1. 39R-SiC (space group R3m), +4.5% biaxial strain in the (0001) plane, other dimensions held: PBEsol hole mass (harmonic mean over directions) 0.505 m_e, energy relative to the unstrained cell 71.31 meV/atom, mean in-plane stress, positive in tension 22.27 GPa [experiment: SiC (6H, P63mc): hole mass = 1 m_e (p-type, Hall measurements)]
2. PdNiSi4 (space group R-3m): MACE-MPA-0 (machine-learned potential) (remark: without LO-TO splitting) top optical phonon 320 cm⁻¹
3. Li3SbO4 (space group P-43m): LDA calculated smallest direct gap 3.628 eV
4. rock-salt LiCl, uniaxial strain ∥ [111]: +2%: HSE06 calculated band gap 7.51 eV [experiment: unstrained LiCl (rock salt, Fm-3m): band gap = 9.4 eV (mostly low-temperature values)]
5. ordered Sn0.25Si0.75C (space group P3m1), ε_biax = +1.5% in the (0001) plane: GW (G0W0 from PBEsol) calculated smallest direct gap 3.445 eV
6. GeFe2O4 (space group I-42m): PET-OMat-S (machine-learned potential) (remark: not the ground state; doubtful: it relaxed to a cell whose proportions differ from the given one's by over 8%) shear modulus (Hill average) 24.37 GPa, Young's modulus (Hill average) 66.08 GPa, elastic constant C11 143.6 GPa, elastic constant C12 90.42 GPa, elastic constant C13 68.07 GPa, elastic constant C33 63.68 GPa
7. ordered PbHf0.5Ti0.5O3 (space group Fm-3m): PBEsol (remark: without LO-TO splitting) top optical phonon 826 cm⁻¹
8. NaGa4 (space group I4/mmm), uniaxial strain ∥ [001]: -0.5%: PET-OMat-S (machine-learned potential) energy relative to the unstrained cell 0.096 meV/atom, uniaxial stress, positive in tension -0.304 GPa
9. SiO2 (space group Ima2): PBEsol elastic Debye temperature 397.2 K [experiment: SiO2 (quartz): Debye temperature = 567 K (298 K, from elastic constants, from room-temperature elastic data)]
10. alpha-CsCl: optB88-vdW volume 35.5 Å³ per atom [experiment: volume = 34.84 Å³/atom (diffraction)]
11. hexagonal perovskite RbNiCl3, -2.25% equibiaxial strain in (0001), other strain components zero: r²SCAN (remark: without LO-TO splitting) top optical phonon 299 cm⁻¹
12. ordered InTe0.375Se0.375S0.25 (space group Pm), +2% equibiaxial strain in (001), other strain components zero: r2SCAN+D3(BJ) energy relative to the unstrained cell 6.315 meV/atom, mean in-plane stress, positive in tension 1.596 GPa
13. Al4SiO8 (space group C2/m), at 1.5 GPa: rev-vdW-DF2 mean electron mass 0.41 electron masses
14. Ni2Ga2Sn (space group P-4c2): PBE net moment 0.00 μB per atom
15. Bi4O4TeSe (space group Cmmm), +2% uniaxial strain along [010]: r²SCAN lattice constant a 5.561 Å, lattice constant b 12.81 Å, lattice constant c 5.561 Å, density 9.278 g/cm³, mean distance to the nearest neighbour 2.546 Å, shortest distance from Te to its first shell of neighbours 3.390 Å
16. ordered Sn0.5Si0.5O2 (space group Cc): PBE+D3(BJ) calculated smallest direct gap 2.931 eV
17. ordered TiVSi1.5Ge0.5 (space group Pm), uniaxial strain ∥ [010]: +1%: PBE volume 14.5 Å³ per atom
18. Ag2Co3 (space group R-3m): EAM (force field) shear modulus (Hill average) 49.09 GPa, Young's modulus (Hill average) 132.4 GPa, elastic constant C11 229.5 GPa, elastic constant C12 112.8 GPa, elastic constant C13 98.83 GPa, elastic constant C33 230.2 GPa
19. MnBO3 (space group R-3): MACE-MPA-0 (machine-learned potential) (remark: without LO-TO splitting) top optical phonon 1120 cm⁻¹
20. Y4Ti3SnO14 (space group R-3m), under +4.5% shear between [1-100] and [11-20]: PET-MAD-S 1.6 (machine-learned potential) energy relative to the unstrained cell 8.301 meV/atom, shear stress 4.933 GPa
21. Tl2SnCl6 (space group Fm-3m): PBE mean electron mass 0.54 electron masses
22. ordered CdS0.5Te0.5 (space group P3m1): PBEsol density 5.450 g/cm³, mean distance to the nearest neighbour 2.614 Å, lattice constant a 4.349 Å, lattice constant c 21.46 Å, mean distance from the Cd site to its 4 nearest neighbours 2.676 Å
23. Al4As3Sb (space group Cm): PBEsol mean distance from the Al site to its 4 nearest neighbours 2.515 Å
24. ordered Sn0.5Ge0.5 (space group P6_3mc): PBE+D3(BJ) (remark: doubtful: it includes the strain energy of another functional's geometry) energy relative to the I-4m2 structure -47.50 meV/atom